First-principles data

Experimentally, Co (Fm-3m) has a C12 of 160 GPa (298 K), a C44 of 92 GPa (298 K) and a Poisson's ratio of 0.337 (β (fcc), 298 K). Experimentally, Co (P63/mmc) has a longitudinal speed of sound of 5.73 km/s (298 K). Experimentally, Co (cubic close-packed (fcc), nanocrystalline, Fm-3m) has an ordered moment of 1.8 μB (film, 21.6 nm, for Co, 300 K, SQUID magnetometry). Experimentally, Co (fcc + hcp) has a transverse speed of sound of 2.98 km/s (polycrystal, cast, mixed 33% fcc and 67% hcp). cobalt metal (Co) (space group #225) was studied in GGA-PBEsol, where its C<sub>12</sub> equals 198.6 GPa, its C<sub>44</sub> equals 165.2 GPa, its largest on-site spin moment equals 1.618 μB, its VRH Poisson's ratio equals 0.296, its longitudinal sound speed in the polycrystalline material equals 6.492 km s⁻¹ and its transverse elastic wave velocity in the polycrystal equals 3.497 km s⁻¹.

Within r²SCAN, BiInAg<sub>4</sub> (space group #216) is found to have a C<sub>12</sub> of 68.34 GPa.

Within GGA-PBEsol, Co<sub>2</sub>TaMg (space group #225) (constrained to the MgTaRu<sub>2</sub> lattice) is found to have a C<sub>12</sub> of 65.95 GPa, a C<sub>44</sub> of 64.51 GPa, a largest on-site spin moment of 0.655 μB, a VRH Poisson's ratio of 0.253, a longitudinal sound speed in the polycrystalline material of 4.597 km s⁻¹ and a transverse elastic wave velocity in the polycrystal of 2.644 km s⁻¹.

Within GGA-PBEsol, Mn<sub>2</sub>SbBi (space group #166) is found to have a C<sub>12</sub> of 38.00 GPa, a C<sub>13</sub> of 54.19 GPa, a C<sub>33</sub> of 80.27 GPa, a C<sub>44</sub> of 46.78 GPa, a largest on-site spin moment of 3.775 μB and a VRH Poisson's ratio of 0.319.

As measured, SrO (Fm-3m) has a C12 of 43.5 GPa (cubic, single crystal, 300 K), a Poisson's ratio of 0.21 (cubic, polycrystal, 293 K) and a longitudinal speed of sound of 5.817 km/s (rock salt, single crystal, 298 K, Hill average from single-crystal constants, ultrasonic pulse). Within GGA-PBEsol, NaCl-type strontium monoxide (remark: doubtful) is found to have a C<sub>12</sub> of 47.96 GPa, a VRH Poisson's ratio of 0.238 and a longitudinal sound speed in the polycrystalline material of 5.835 km s⁻¹.

In the lab, USb (NaCl type, Fm-3m) shows an ordered moment of 2.8 μB (for U). USb (space group Pm-3m) was studied in r²SCAN, where its C<sub>12</sub> equals 60.43 GPa, its C<sub>44</sub> equals 29.17 GPa, its largest on-site spin moment equals 2.720 μB, its VRH Poisson's ratio equals 0.336, its longitudinal sound speed in the polycrystalline material equals 3.276 km s⁻¹ and its transverse elastic wave velocity in the polycrystal equals 1.628 km s⁻¹.

ZnCoPtTa (space group #216) was studied in r²SCAN (remark: not the ground state), where its C<sub>12</sub> equals 188.9 GPa, its C<sub>44</sub> equals 128.9 GPa, its largest on-site spin moment equals 1.695 μB, its VRH Poisson's ratio equals 0.345, its longitudinal sound speed in the polycrystalline material equals 4.617 km s⁻¹ and its transverse elastic wave velocity in the polycrystal equals 2.243 km s⁻¹.

VCo2Sn (space group Fm-3m) was studied in GGA-PBEsol, where its C<sub>12</sub> equals 170.9 GPa, its C<sub>44</sub> equals 105.9 GPa, its largest on-site spin moment equals 1.045 μB, its VRH Poisson's ratio equals 0.338, its longitudinal sound speed in the polycrystalline material equals 5.673 km s⁻¹ and its transverse elastic wave velocity in the polycrystal equals 2.808 km s⁻¹.